Computed values

SnGaCo₄MnCr (space group P4/mmm); r2SCAN (remark: the magnetic order is undecided); site magnetic moment (max.): 3.39 μ_B; spontaneous magnetization: 1.01 T; modulus of the electron spin polarization P(EF): 14 %; energy of the lowest non-ferromagnetic order relative to the ferromagnetic state: 2 meV per magnetic atom
LuS(101̄0) (space group P6̄m2); r2SCAN; surface energy per unit area: 1.18 J m⁻²
NaGaBO₃F (space group P6̄); r2SCAN+rVV10; magnetic moment: 0.00 μB/atom
V₄CeO₁₂ (space group Pbcn); HSE06; calculated Eg^dir: 3.10 eV
κ-Ga2O3 (space group Pna21); PBEsol; elastic shear modulus: 70 GPa; E: 187 GPa; vs measured: Ga2O3 (C2/m): shear modulus 79.9 GPa (single crystal, resonant ultrasound spectroscopy); Ga2O3 (Pna21): Young's modulus 256.1 GPa (film, (001) face, nanoindentation)
IrSnP (space group Pmn21), temperature: 300; Boltzmann equation in PET-MAD, on a structure that the potential relaxed and DFT didn't; mean lattice thermal conductivity κL at room temperature (BTE, machine learning potential): 16.17 W/m·K; lattice thermal conductivity along the most conductive direction at room temperature from the Boltzmann transport equation with a machine-learned potential: 18.34 W/m·K; smallest principal value of the MLIP-based BTE lattice thermal conductivity tensor at room temperature: 14.35 W/m·K; ratio of maximum to minimum directional lattice thermal conductivity at room temperature from the Boltzmann transport equation with a machine learning interatomic potential: 1.28; isotopically pure mean κL at room temperature (MLIP, BTE): 17.08 W/m·K; average phonon linewidth as a percentage of frequency at room temperature from a BTE calculation with a machine learning potential (MLP): 0.56 %
Ti3NbC2N2 (space group P4/mmm), spin-orbit: if heavy; isotropic Eliashberg theory in r2SCAN; r2SCAN-based isotropic Migdal–Eliashberg critical temperature corrected for spin-orbit interaction where applicable: 8.2 K
K6O2Se (space group P-31m); the Bethe-Salpeter equation for an X-ray absorption spectrum (on r2SCAN's bands); O K-edge XANES first-peak cross section (BSE): 0.90 Mb
SnGa₂ZnP₄ (space group I4̄), temperature: 300, grain: 20; r2SCAN; κL along c at room temperature (r2SCAN-BTE): 46.84 W/m·K
Bi₂NbRb₇Sb₂ (space group P2₁), temperature: 300; Boltzmann equation in PET-MAD, on a structure that the potential relaxed and DFT didn't; off-diagonal fraction κOD/κL at room temperature (phonon Boltzmann transport, MLFF): 50.22 %; fractional four-phonon scattering rate Γ4/Γ_tot of heat-carrying phonons at room temperature from the Boltzmann transport equation (BTE) using an ML interatomic potential: 13.9 %; mean free path above which phonons carry half of the heat at room temperature (Boltzmann transport, machine-learned potential): 7.6 nm; lattice thermal conductivity along the a axis at room temperature from the Boltzmann transport equation with a machine learning interatomic potential: 0.19 W/m·K; lattice contribution to the thermal conductivity along b at room temperature (Boltzmann transport, ML interatomic potential): 0.20 W/m·K; phonon thermal conductivity along the c axis at room temperature from the BTE with an ML potential: 0.20 W/m·K
Ga₂Zn₂Nd (space group I4/mmm); r2SCAN; ρ_calc: 7.35 g/cc; decomposition energy (negative if stable): -36 meV/atom; D(EF): 0.24 per eV per atom
Zn2SnSiN4 (space group I-4), (213) surface; r2SCAN (remark: may be polar); surface energy per unit area: 2.16 J m⁻²
O1-NiO₂; r2SCAN+rVV10; bulk modulus: 85 GPa
Li₃P (space group Fm3̄m), temperature: 600, bands: hse06, doping: 21; Boltzmann transport at a constant relaxation time (r2SCAN's bands fitted to HSE06's, with spin-orbit coupling); thermopower at 600 K for hole doping of 10²¹ cm⁻³ within the constant scattering time approximation: 118 μV K⁻¹; conductivity effective mass m*c at 600 K for a hole concentration of 10²¹ cm⁻³: 0.59 m₀; Nv*K* (p = 10²¹ cm⁻³, T = 600 K): 7.3; peak thermoelectric power factor (PF) for holes at 600 K with a constant relaxation time of 10 fs: 70.8 μW/(cm K²); maximum p-type power factor along the best axis at 600 K (τ = 10 fs): 70.8 μW/(cm K²); p-type power factor anisotropy at 600 K (best-axis peak over worst-axis value at the same doping): 1.0
Ga₃NaN₃H (space group Cmc2₁); HSE06; formation enthalpy: -0.40 eV/atom
ReNb₂B₂ (space group P4/mbm); linear response in PBEsol; electron-phonon coupling constant λ: 0.41
Pd2Au3 (space group C2/m); r2SCAN; formation enthalpy: -0.11 eV/atom
NOAsF₆ (space group P1); the Bethe-Salpeter equation for an X-ray absorption spectrum (on r2SCAN's bands); O K-edge XANES first-peak cross section (BSE): 9.93 Mb
Al₂HgGe₂O₆ (space group P3̄1m); HSE06 (remark: without LO-TO splitting); highest Γ-point phonon frequency: 814 1/cm
Cd3ZnTe4 (space group P-43m); r2SCAN+rVV10 with the gap of HSE06, with independent particles; film k at 365 nm: 0.95; film n at 365 nm: 3.47
CuRhDy₂ (space group Fm3̄m); r2SCAN; formation enthalpy: -0.60 eV/atom
B1 PbS; r2SCAN; ρ_calc: 7.45 g/cc; decomposition energy (negative if stable): -367 meV/atom; atomization energy per atom: 3.55 eV/atom; vs measured: density 7.6 g/cm³ (galena), cohesive energy 2.947 eV per atom (NaCl type)
FeB₄ (space group P4₂/nmc); r2SCAN; formation enthalpy: 0.06 eV/atom
Y2ZrN3 (space group P-3m1); r2SCAN; formation enthalpy: -1.97 eV/atom